First-principles data

| compound | symmetry | system | theory | remark | volume [Å³ per atom] | lab value |
|---|---|---|---|---|---|---|
| trigonal B3As2Sb | P3m1, no. 156 | ε_[0001] = -2.4%, uniaxial | PBEsol | - | 15 | - |
| LaMn2Ge2C | P4/mmm | - | MACE-MPA-0 (machine-learned potential) | - | 15 | - |
| rhombohedral WHf4C5 | R-3m, no. 166 | - | r2SCAN | - | 12 | - |
| hexagonal TiMoS4 | P-6m2, no. 187 | - | PBE+D3(BJ) | - | 18 | - |
| L12 MgAg3 | - | - | r2SCAN | - | 17 | volume 17.34 Å³/atom (diffraction) |
| monoclinic Ga3AlAsP2Sb | Pm, no. 6 | - | PET-OMat-S (machine-learned potential) | - | 24 | - |
| rhombohedral Co3NiSi4 | R3, no. 146 | ε_[1-100] = -4.5%, uniaxial | GFN1-xTB (tight binding) | - | 12 | - |
| rock-salt PbSe | Fm-3m | - | SevenNet-0 (machine-learned potential) | - | 30 | volume 28.45 Å³/atom (120 K, diffraction) |
| orthorhombic ordered Sn0.5Si0.5O2 | Ima2, no. 46 | - | MACE-MPA-0 (machine-learned potential) | - | 24 | - |
| cubic Cs2PbSnBr6 | Fm-3m, no. 225 | - | LDA | - | 38 | - |
| tetragonal HfZr2TiS8 | I-42m, no. 121 | - | PBE | - | 21 | - |
| tetragonal AgGaTe2 | I-42d, no. 122 | - | PET-MAD-S 1.6+D3(BJ) (machine-learned potential) | - | 30 | volume 29.51 Å³/atom (diffraction) |
| Cu | - | - | r2SCAN | - | 11 | volume 11.83 Å³/atom (diffraction) |
| orthorhombic In3Sn | Pmmn, no. 59 | - | MACE-MPA-0 (machine-learned potential) | - | 27 | - |
| rhombohedral Cd2GeSiO6 | R3, no. 146 | - | PBEsol | - | 11 | - |
| anatase-type ZrO2 | I4_1/amd, no. 141 | - | PET-OMat-S (machine-learned potential) | - | 15 | ZrO2 (P21/c): volume 11.70 Å³/atom (diffraction) |
| monoclinic ordered PdSi0.5Ge0.5 | P2_1, no. 4 | ε_[010] = -1%, uniaxial | PET-MAD-S 1.6 (machine-learned potential) | - | 15 | - |
| Si5C4Sn | R3m | - | PBEsol | - | 14 | - |
| rhombohedral Zr4WC5 | R-3m, no. 166 | ε_[0001] = +3%, uniaxial | MACE-MPA-0 (machine-learned potential) | - | 13 | - |
| monoclinic K2S2O4ClF | Pm, no. 6 | - | LDA | doubtful: it relaxed to a cell whose proportions differ from the given one's by over 8% | 17 | - |
| tetragonal GeZrO4 | P-4m2, no. 115 | - | rigid-ion Morse (force field) | - | 11 | GeZrO4 (I41/a): volume 10.41 Å³/atom (diffraction) |
| ilmenite NaBiO3 | R-3, no. 148 | - | PBE | - | 15 | volume 14.31 Å³/atom (diffraction) |
| Mo4AlC3 | P63/mmc | - | r2SCAN | - | 12 | - |
| orthorhombic TiTaNbCo9 | Amm2, no. 38 | ε_[100] = -1%, uniaxial | PBE | doubtful: the cells may be in different spin or electronic states, so their differences needn't come from the stated change | 12 | - |
| Ti3CrCN3 | Cm | -1% uniaxial strain along [001] | CHGNet 0.3.0 (machine-learned potential) | - | 9 | - |
| tetragonal gamma-LiAlO2 | - | - | RPBE | - | 11 | volume 10.43 Å³/atom (345 K, diffraction) |
| BaSnF6 | P2/m | - | r2SCAN | - | 16 | - |
| rhombohedral ordered In0.5Al0.5Bi | R3m, no. 160 | - | r2SCAN | - | 36 | - |
| monoclinic Ni3Cu5 | P2/m, no. 10 | (010) biaxial strain, ε = -0.75% | PBE | - | 11 | - |
| PbHgSSe | P3m1 | - | PET-MAD-S 1.6 (machine-learned potential) | - | 33 | - |
| monoclinic GaLu3O6 | Cm, no. 8 | - | PBE | - | 14 | - |
| tetragonal WO3 | P-42_1m, no. 113 | - | PBE | - | 14 | WO3 (P21/c): volume 13.24 Å³/atom (diffraction) |